{"formula": "rock-salt NbC", "sg": "Fm3̄m", "xc": "PBE", "cell volume per atom [Å³ per atom]": 11, "experiment": "volume = 11.16 Å³/atom (diffraction)"}
{"formula": "Ca₂TiSnO₆", "sg": "Pmm2", "xc": "SevenNet-l3i5 (machine-learned potential)", "cell volume per atom [Å³ per atom]": 13}
{"formula": "AlBN₂", "sg": "P3̄m1", "case": "P = 6 GPa", "xc": "PET-OMAD-S+D3(BJ) (machine-learned potential)", "cell volume per atom [Å³ per atom]": 10}
{"formula": "Y₂Al₃BN₆", "sg": "P3m1", "xc": "MACE-MPA-0 (machine-learned potential)", "cell volume per atom [Å³ per atom]": 12}
{"formula": "LuAgS₂", "sg": "I4₁/amd", "case": "under biaxial strain of -1.6% in the (100) plane", "xc": "r2SCAN", "cell volume per atom [Å³ per atom]": 21}
{"formula": "GaAl₃As₄", "sg": "Amm2", "case": "-1.5% [100] uniaxial strain", "xc": "GFN1-xTB (tight binding)", "cell volume per atom [Å³ per atom]": 22}
{"formula": "simple cubic Si", "case": "under biaxial strain of +2% in the (111) plane", "xc": "r²SCAN+D3(BJ)", "cell volume per atom [Å³ per atom]": 16, "experiment": "unstrained Si (Fd-3m): volume = 20.02 Å³/atom (300 K, diffraction)"}
{"formula": "Ti", "sg": "P6/mmm", "xc": "GFN1-xTB (tight binding)", "cell volume per atom [Å³ per atom]": 18, "experiment": "Ti (P63/mmc): volume = 17.64 Å³/atom (diffraction)"}
{"formula": "Al3InAs4", "sg": "P-43m", "xc": "PET-MAD-S 1.6 (machine-learned potential)", "cell volume per atom [Å³ per atom]": 24}
{"formula": "Hf2Si3Ge5", "sg": "R3m", "xc": "PET-MAD-S 1.6 (machine-learned potential)", "cell volume per atom [Å³ per atom]": 24}
{"formula": "cubic CsPbBr₃", "case": "under biaxial strain of +2% in the (111) plane", "xc": "AM05", "cell volume per atom [Å³ per atom]": 43, "experiment": "unstrained CsPbBr3 (Pm-3m): volume = 40.45 Å³/atom (diffraction)"}
{"formula": "MgHg₃Se₄", "sg": "Pm", "xc": "PBEsol", "cell volume per atom [Å³ per atom]": 28}
{"formula": "CoTiSn", "sg": "P63/mmc", "case": "+1.5% biaxial strain in the (10-10) plane", "xc": "PBE", "cell volume per atom [Å³ per atom]": 16, "experiment": "unstrained CoTiSn (F-43m): volume = 18.08 Å³/atom (diffraction)"}
{"formula": "Ga₂AlP₂Sb", "sg": "Imm2", "case": "under biaxial strain of -0.75% in the (001) plane", "xc": "CHGNet 0.3.0 (machine-learned potential)", "cell volume per atom [Å³ per atom]": 23}
{"formula": "GeSi11", "sg": "Cm", "case": "-1.6% biaxial strain in the (001) plane", "xc": "PBEsol", "cell volume per atom [Å³ per atom]": 20}
{"formula": "rutile-type TaO₂", "case": "P = 6 GPa", "xc": "AM05", "cell volume per atom [Å³ per atom]": 11, "experiment": "TaO2 (I41/a) at ambient pressure: volume = 11.31 Å³/atom (diffraction)"}
{"formula": "Mn3Co6In2Sb", "sg": "P-3m1", "xc": "PBE", "cell volume per atom [Å³ per atom]": 13}
{"formula": "Sc₂GaAlN₄", "sg": "R3m", "case": "P = 3 GPa", "xc": "PET-OMat-S (machine-learned potential)", "cell volume per atom [Å³ per atom]": 10}
{"formula": "Ba₂OS", "sg": "R3̄m", "case": "under biaxial strain of -1% in the (0001) plane", "xc": "PBE+D3(BJ)", "cell volume per atom [Å³ per atom]": 27}
{"formula": "Sc₂YAlN₄", "sg": "C2/m", "xc": "PET-OMat-S (machine-learned potential)", "cell volume per atom [Å³ per atom]": 12}
{"formula": "Ta₃WS₈", "sg": "Imm2", "xc": "PBE+D3(BJ)", "cell volume per atom [Å³ per atom]": 18}
{"formula": "KLiNb₂O₆", "sg": "R32", "case": "P = 4 GPa", "xc": "PBEsol", "cell volume per atom [Å³ per atom]": 12}
{"formula": "Li4ScNbN4", "sg": "P2/m", "case": "-1% uniaxial strain along [100]", "xc": "PBEsol", "cell volume per atom [Å³ per atom]": 9}
{"formula": "TiSiO₄", "sg": "I4̄", "xc": "MACE-MPA-0+D3(BJ) (machine-learned potential)", "cell volume per atom [Å³ per atom]": 18}
{"formula": "CdO", "sg": "Fm3̄m", "case": "P = 16 GPa", "xc": "r2SCAN", "cell volume per atom [Å³ per atom]": 12, "experiment": "CdO (Fm-3m) at ambient pressure: volume = 12.94 Å³/atom (diffraction)"}
{"formula": "InSc₂AlN₄", "sg": "P4̄m2", "case": "under biaxial strain of -0.75% in the (001) plane", "xc": "PBEsol", "cell volume per atom [Å³ per atom]": 13}
{"formula": "Ag3VO4", "sg": "C2/c", "case": "+3% biaxial strain in the (001) plane", "xc": "PBEsol", "cell volume per atom [Å³ per atom]": 14, "experiment": "unstrained Ag3VO4 (C2/c): volume = 14.55 Å³/atom (153 K, diffraction)"}
{"formula": "Cs4GaNbBr12", "sg": "R-3m", "case": "-0.5% uniaxial strain along [1-100]", "xc": "PET-OMAD-S (machine-learned potential)", "cell volume per atom [Å³ per atom]": 34}
{"formula": "Eu2STe", "sg": "P4/mmm", "xc": "PBE", "cell volume per atom [Å³ per atom]": 30}
{"formula": "In₄Sb₃Bi", "sg": "Pmm2", "xc": "MACE-MPA-0 (machine-learned potential)", "cell volume per atom [Å³ per atom]": 37}
{"formula": "NbReS₂Te₂", "sg": "Pmn2₁", "case": "under biaxial strain of +1.2% in the (001) plane", "xc": "rev-vdW-DF2", "cell volume per atom [Å³ per atom]": 22}
{"formula": "C14 TiFe₂", "case": "under biaxial strain of -1.5% in the (0001) plane", "xc": "PBEsol", "cell volume per atom [Å³ per atom]": 12, "experiment": "unstrained TiFe2 (P63/mmc): volume = 13.00 Å³/atom (diffraction)"}